Calculated properties

When MoB2O6 [Cm, No. 8] is calculated with DFT-r2SCAN, the density is 2.60 g/cm³, the energy above competing phases is 60 meV/atom and the cohesive energy is 6.17 eV/atom.

We ran r²SCANh on the sodium lead selenide Na3PbSe [R-3m, No. 166] and found that its volume is 28 Å³ per atom.

When RhHfO2(BO3) [P2_1/c, No. 14] is calculated with DFT-r2SCAN, the energy of formation is -2.4 eV per atom.

When the (0001) face of beryllium tungsten nitride BeW2N4 [R3m, No. 160] is calculated with DFT-r2SCAN (remark: may be polar), the surface energy is 1.9 J/m².

When the Mn-Al compound MnAl6 [Cmcm, No. 63] is calculated with PBEsol+DMFT at 600 K with a fixed double counting, paramagnetic, the paramagnet's gap by DMFT is 0.0 eV, the mass enhancement by DMFT is 1.25, the electronic heat capacity coefficient γ by DMFT, per formula unit is 5.8 mJ/(mol K²), the largest instantaneous local moment along one axis by DMFT is 1.92 μB and the paramagnet's largest lasting local moment along one axis by DMFT is 0.28 μB. As measured, MnAl6 (Cmcm) has a band gap of 0 eV (metallic, no gap).

When CaNb2S6 [P-1] is calculated with DFT-r2SCAN, the energy of formation is -1.3 eV per atom.

When NiFe3O5F [P2_1, No. 4] is calculated with r²SCAN+U, the energy of formation is -1.7 eV per atom.

We ran DFT-r2SCAN on the La-Cu compound LaCu2 [I4_1/amd, No. 141] and found that its density is 7.06 g/cm³, its cohesive energy is 4.09 eV/atom and its states at Fermi level is 0.61 per eV per atom.

When the (21-30) face of titanium selenide Ti3Se4 [P6_3/m, No. 176] is calculated with DFT-r2SCAN, the work function is 4.8 eV.

When Be7Ni8Cr14Sn2O40 [Pm, No. 6] is calculated with DFT-r2SCAN, the energy above competing phases is 85 meV/atom.

We ran r²SCAN+U on copper(I) ferrite [I2_13, No. 199] and found that its density is 4.16 g/cm³ and its energy above competing phases is 201 meV/atom. When CuFeO2 (delafossite, R-3m) is measured, the density is 5.41 g/cm³.

We ran r²SCAN+U on ferrous oxide [P2_1/c, No. 14] and found that its volume is 13 Å³ per atom. When FeO (R-3m) is measured, the volume is 10.07 Å³/atom (8 K, diffraction).

When the copper gallium oxide Cu3GaO6 [C2/m, No. 12] is calculated with r²SCAN+rVV10, the energy of formation is -1.0 eV per atom.

When the (100) face of iron silicide Fe13Si2 [P-1, No. 2] is calculated with DFT-r2SCAN, the surface energy is 2.4 J/m².

We ran DFT-r2SCAN on the Ni-Pd-Sn compound Ni2Pd11Sn3 [P4/mmm, No. 123] (remark: the magnetic order is undecided) and found that its net moment is 0.2 μB per atom.

We ran DFT-r2SCAN on Zr3O [P-31m] and found that its net moment is 0.0 μB per atom.

When Sc3Zr3Si2P4S24Cl [P1, No. 1] is calculated with DFT-r2SCAN, the shear modulus is 8 GPa and the Young's modulus is 19 GPa.

When Ti10TaW2MoN14 [P1, No. 1] is calculated with DFT-r2SCAN, the density is 8.05 g/cm³, the energy above competing phases is 101 meV/atom, the cohesive energy is 6.62 eV/atom and the states at Fermi level is 0.37 per eV per atom.

When ordered AlTe0.5S2.5 [Pmc2_1, No. 26] is calculated with r²SCAN+rVV10, the density is 3.12 g/cm³, the energy above competing phases is 162 meV/atom and the cohesive energy is 3.80 eV/atom.

When LiCuMg5NiO8 [Immm] (double counting: following, bands: r2scan, kelvin: 600) is calculated with r²SCAN+DMFT at 600 K, paramagnetic, the gap of the paramagnet by DMFT is 4.0 eV, the paramagnet's largest lasting local moment along one axis by DMFT is 1.84 μB and the largest instantaneous local moment along one axis by DMFT is 1.88 μB.

We ran DFT-HSE06 on Bi2Pa2NpHfO12 [Cm, No. 8] (remark: the magnetic order is undecided) and found that its largest atomic moment is 2.62 μB, its magnetisation is 0.15 T and its lead of parallel spins over the best other order is 0.0 meV per magnetic atom.

When RhSiSe3Cl [Cmc2_1, No. 36] is calculated with r²SCAN+rVV10, the density is 4.72 g/cm³, the energy above competing phases is 22 meV/atom and the cohesive energy is 4.06 eV/atom.

When the titanium tantalum carbide Ti3TaC4 [Pm-3m, No. 221] is calculated with DFT-r2SCAN, the energy of formation is -1.0 eV per atom.

When Sr4S3 [Pm-3m] is calculated with DFT-r2SCAN, the net moment is 0.0 μB per atom.

When the gold bismuth sulfide Au4Bi2S [P2_1/m, No. 11] is calculated with r²SCAN+rVV10, the density is 13.34 g/cm³, the energy above competing phases is 121 meV/atom, the cohesive energy is 3.33 eV/atom and the states at Fermi level is 0.32 per eV per atom.

When CuRu2OI6 [P2/m, No. 10] is calculated with r²SCAN+rVV10, the energy of formation is -0.3 eV per atom.

We ran DFT-r2SCAN on CuGaCl4 [I-4] and found that its volume is 25 Å³ per atom. As measured, CuGaCl4 (P-42c) has a volume of 24.90 Å³/atom (288 K, diffraction).

When the nickel cobalt telluride Ni2CoTe2 [R-3m, No. 166] is calculated with DFT-r2SCAN, the volume is 18 Å³ per atom.

We ran DFT-r2SCAN on ordered NiGe0.5Si0.5 [P2_1/m, No. 11] and found that its energy of formation is -0.4 eV per atom.

When the magnesium molybdenum oxide Mg2MoO4 [Fd-3m, No. 227] is calculated with r²SCAN+U, the bulk modulus is 163 GPa.

We ran DFT-r2SCAN on delafossite EuCuO2 (remark: the magnetic order is undecided) and found that its largest atomic moment is 6.08 μB, its magnetisation is 1.07 T and its lead of parallel spins over the best other order is 3 meV per magnetic atom.

When the Sr-Ta-Ni compound Sr3Ta3Ni4 [Pbcm, No. 57] is calculated with DFT-r2SCAN, the energy of formation is -0.1 eV per atom.